Calculated properties

MnAg<sub>2</sub>Se<sub>2</sub>O<sub>8</sub> (C2/c) was studied in r2SCAN, where its net spin moment equals 0.00 μ_B/atom. full-Heusler GaMnCo<sub>2</sub> (+1.5% [110] uniaxial strain) was studied in PBEsol, where its net spin moment equals 1.02 μ_B/atom. When unstrained GaMnCo2 (Fm-3m) is measured, the saturation moment per atom is 1.018 μB (single crystal, 5 K, SQUID magnetometry). Within PBE, Ga<sub>2</sub>Co<sub>3</sub>Ag<sub>2</sub>Fe<sub>3</sub> (P4mm) is found to have a net spin moment of 1.25 μ_B/atom. Within PBE, CrPdO<sub>2</sub> (C2/m) ((001) biaxial strain, ε = +1.5%) is found to have a net spin moment of 0.00 μ_B/atom.